First-principles data

Crystal; Space group; Theory; Result; expt.
C10H14O2; No. 14; r²SCAN + spin-orbit coupling; "spin-splitting energy ΔE (VB) 0.00 meV; k-linear spin-splitting coefficient of the valence band 0.00 eV Å; magnitude of the conduction-band spin splitting 0.00 meV; conduction-band spin-splitting coefficient α 0.00 eV Å"; -
Pt4HfMg3; No. 51; r²SCAN; "interband imaginary permittivity ε″ at 3 eV 11; interband imaginary permittivity ε″ at 5 eV 7.0"; -
Sn2Na2KI7; No. 44; r²SCAN+rVV10; occupied I 5p band center relative to the valence band maximum -2.53 eV; -
CuYBN; No. 129; r²SCAN; formation energy per atom -1.02 eV/atom; -
Rb2TeBr4F2; C2/m; r²SCAN+rVV10; volume 28.9 Å3/atom; -
Rh7Tm4Ge6; No. 229; r²SCAN; bulk modulus K 154 GPa; -
pentacopper silicide (Cu5Si); No. 123; r²SCAN; worst-axis resistivity scaling figure of merit ρ_0 × λ 12.0 ×10⁻¹⁶ Ω m²; -
Ni2Zr; No. 227; r²SCAN; volume 13.8 Å3/atom; volume = 13.84 Å³/atom (diffraction)
Cr3Mn3Te8; No. 166; r²SCAN+rVV10; "d_NN(Mn–Te) 2.68 Å; d_NN(Cr–Te) 2.76 Å"; -
Mo6NbHf; No. 38; r²SCAN; "mean Bader basin volume V_Bader of Hf 13.4 Å^3; mean Bader basin volume V_Bader of Nb 14.8 Å^3; mean Bader basin volume V_Bader of Mo 17.2 Å^3"; -
NpTlGeO5; No. 15; r²SCAN; magnetization M 0.00 μB per atom; -
AgLa2N; No. 63; r²SCAN; "44 component of the elastic stiffness tensor in Voigt notation 26.3 GPa; 55 component of the elastic stiffness tensor in Voigt notation 38.9 GPa; 66 component of the elastic stiffness tensor in Voigt notation 25.6 GPa"; -
NbTi2N3; No. 71; r²SCAN; "unscreened Drude ħω_p 7.44 eV; minimum unscreened plasma energy over polarizations 6.10 eV; lowest plasmon excitation energy 3.20 eV; width Δ(ħω) of the transparency band above the plasmon 0.00 eV; localized surface plasmon resonance quality factor −ε_1/ε_2 at 633 nm 3.3; α_s (opaque sample) 18 %"; -
V3AgO8; No. 12; r²SCAN + spin-orbit coupling; "spin-splitting energy ΔE (VB) 0.00 meV; k-linear spin-splitting coefficient of the valence band 0.00 eV Å; magnitude of the conduction-band spin splitting 0.00 meV; conduction-band spin-splitting coefficient α 0.00 eV Å"; -
Sb2TeSe2; No. 62; r²SCAN+rVV10; "m_e*[010] 0.087 m_e; effective mass of electrons along the crystallographic c axis 0.60 m_e; m_e*[100] 1.0 m_e"; -
ZnEuCl4; No. 88; r²SCAN+rVV10; volume 24.4 Å3/atom; -
Sn4PtRh3Ca2; No. 115; r²SCAN; "Re ε_r at 633 nm wavelength -6.6; ε″(633 nm) 10"; -
strontium magnesium fluoride (SrMgF4); No. 14; r²SCAN shifted to the HSE06 gap; "absorption threshold for vertical transitions at α = 1 μm⁻¹ 9.30 eV; computed absorption edge offset above E_g 0.12 eV; absorption threshold for vertical transitions at α = 10 μm⁻¹ 9.88 eV; α_dir(589 nm) 0.00 per μm; ideal solar cell efficiency for a 0.5 μm thick absorber with direct absorption only 0.0 %"; -
Re3TlSe4Cl2; No. 2; r²SCAN+rVV10; "computed direct band gap 1.81 eV; computed SOC-corrected band gap 1.61 eV"; -
Sn6NpLa; No. 123; r²SCAN; "Np 5f PDOS per atom integrated over occupied states 4.2; band center ε_5f − E_F of occupied Np states -1.32 eV; Sn 5s PDOS per atom integrated over occupied states 1.5; band center ε_5s − E_F of occupied Sn states -7.12 eV; Sn 5p PDOS per atom integrated over occupied states 2.4; band center ε_5p − E_F of occupied Sn states -2.95 eV"; -
Sc2Te3; R-3; r²SCAN+rVV10; "modulus of elasticity in shear 28.2 GPa; E-modulus 69.1 GPa; transverse contraction ratio 0.23; density 5.24 g cm⁻³; bulk modulus (K) 41.9 GPa; universal anisotropic index 0.04"; Sc2Te3 (phase not stated): density = 5.29 g/cm³
MnCa2P2; No. 72; r²SCAN shifted to the HSE06 gap; "computed absorption edge offset above E_g 0.30 eV; absorption threshold for vertical transitions at α = 10 μm⁻¹ 2.42 eV; α_dir(589 nm) 0.030 per μm; ideal solar cell efficiency for a 0.5 μm thick absorber with direct absorption only 15.2 %"; -
LaCuSn; F-43m; r²SCAN; "d_NN(Cu–Sn) 2.91 Å; d_NN(La–Cu) 2.91 Å"; -
SrHg2Sn2; C2/m; r²SCAN; electronic density of states at the Fermi level N(E_F) 0.20 per eV per atom; -
Sr3AlSb3; Cmce; r²SCAN+rVV10; formation energy per atom -1.08 eV/atom; -
C12H8F3N3O; No. 2; r²SCAN+rVV10 shifted to the HSE06 gap; "absorption threshold for vertical transitions at α = 1 μm⁻¹ 3.77 eV; computed absorption edge offset above E_g 0.06 eV; absorption threshold for vertical transitions at α = 10 μm⁻¹ 3.91 eV; α_dir(589 nm) 0.00 per μm; ideal solar cell efficiency for a 0.5 μm thick absorber with direct absorption only 0.3 %"; -
C9H15F6N3O3PRe; P21; r²SCAN+rVV10; "EFG V_zz (Re) -5.04 ×10²¹ V/m²; (V_xx − V_yy)/V_zz at the Re site 0.68; magnitude of C_Q(Re) 236 MHz; Re NQR frequency ν_NQR (highest line) 65.9 MHz; EFG V_zz (P) 0.49 ×10²¹ V/m²; (V_xx − V_yy)/V_zz at the P site 0.35"; -
ZnSc3C2; No. 194; r²SCAN; bulk modulus K 81 GPa; -
BiF4; No. 141; HSE; computed SOC-corrected band gap 0.00 eV; -
LaAu2GaAl; P4/nmm; r²SCAN; "mean Bader basin volume V_Bader of La 22.3 Å^3; mean Bader basin volume V_Bader of Au 28.5 Å^3; mean Bader basin volume V_Bader of Ga 16.1 Å^3; mean Bader basin volume V_Bader of Al 8.6 Å^3"; -
Sn8InBa3; No. 156; r²SCAN; bulk modulus K 23 GPa; -
Ga6Ir5Ni; No. 10; r²SCAN; "CIE L* 75; CIELAB a* 2; CIE b* 4; C* value in CIELAB color space 5"; -